Calculated properties

As measured, unstrained SrSe (NaCl structure, Fm-3m) has a band gap of 3.81 eV (2 K, indirect, X-Gamma). Within DFT (PBEsol), rock-salt SrSe [Fm-3m] (-2.4% uniaxial strain along [001]) is found to have a computed VBM–CBM gap of 1.9 eV.
Within DFT (PBEsol), ZrHf2Si3N8 [P1] (-1% biaxial strain in the (010) plane) is found to have a computed VBM–CBM gap of 2.6 eV.
FeCuO4 [Amm2] was studied in rev-vdW-DF2, where its computed VBM–CBM gap equals 0.0 eV.
Within r2SCAN meta-GGA, SnGe4Si7 [Cm] is found to have a computed VBM–CBM gap of 0.2 eV.
In the lab, MgZnO2 (alloy, P63mc) shows a band gap of 4.5 eV (film). Within HSE06@PBE, MgZnO2 [Pmn21] (-2% biaxial strain in the (001) plane) is found to have a computed VBM–CBM gap of 3.6 eV.
hexagonal-diamond Ge [P63/mmc] (+3% shear strain between [1-100] and [0001]) was studied in DFT (PBE), where its computed VBM–CBM gap equals 0.0 eV.
Experimentally, HfTiO4 (orthorhombic, Pbcn) has an optical gap of 3.42 eV (nanostructure, nanocrystalline sputtered film, allowed indirect transition, optical transmission). Within revPBE, hafnium titanate [P-4m2] is found to have a computed VBM–CBM gap of 2.4 eV.
Within DFT-LDA, PbSrPI [Pmm2] is found to have a computed VBM–CBM gap of 0.0 eV.
Within DFT (PBEsol), LaSbFe2O6 [R3] is found to have a computed VBM–CBM gap of 0.0 eV.
BiSc2N3 [Immm] was studied in HSE06 hybrid DFT, where its computed VBM–CBM gap equals 1.2 eV.
AgInNb2O7 [I-4m2] (at 2.5 GPa) was studied in DFT (PBE), where its computed VBM–CBM gap equals 0.0 eV.
Within r2SCAN meta-GGA, SnSi7C8 [P3m1] (+3% uniaxial strain along [11-20]) is found to have a computed VBM–CBM gap of 0.7 eV.
ZnSn5O6 [P-3m1] was studied in r2SCAN+D3(BJ), where its computed VBM–CBM gap equals 0.0 eV.
Within HSE06@PBE, CdZnTe2 [P3m1] (-1% biaxial strain in the (0001) plane) is found to have a computed VBM–CBM gap of 1.5 eV.
Within DFT (PBE), Na2PtO2 [Immm] (+1.5% uniaxial strain along [001]) is found to have a computed VBM–CBM gap of 1.4 eV.
Within r2SCAN meta-GGA, W3MoO12 [Amm2] is found to have a computed VBM–CBM gap of 0.7 eV.
Within HSE06@PBE, Ta2AgNaO6 [R3] (at 2 GPa) is found to have a computed VBM–CBM gap of 3.9 eV.
Within vdW-DF-cx, Sc2AlAs3 [P-6m2] is found to have a computed VBM–CBM gap of 0.0 eV.
Within vdW-DF, GaInCu2O4 [C2/m] is found to have a computed VBM–CBM gap of 0.7 eV.
Within HSE06 hybrid DFT, TiSi2O6 [C222] is found to have a computed VBM–CBM gap of 6.2 eV.
Within HSE06 hybrid DFT, NbTa3O10 [Amm2] (+1.5% uniaxial strain along [100]) is found to have a computed VBM–CBM gap of 4.1 eV.
Ni2RuPtSi4 [Pm] was studied in DFT-LDA, where its computed VBM–CBM gap equals 0.0 eV.
GeSiO4 [P21] was studied in HSE06@PBE, where its computed VBM–CBM gap equals 6.4 eV.
As measured, unstrained CrSb2 (Pnnm) has a band gap of 0.16 eV (300 to 550 K, thermal gap, resistivity versus temperature). CrSb2 [Pnn2] (-1.2% uniaxial strain along [010]) was studied in DFT (PBEsol), where its computed VBM–CBM gap equals 0.0 eV.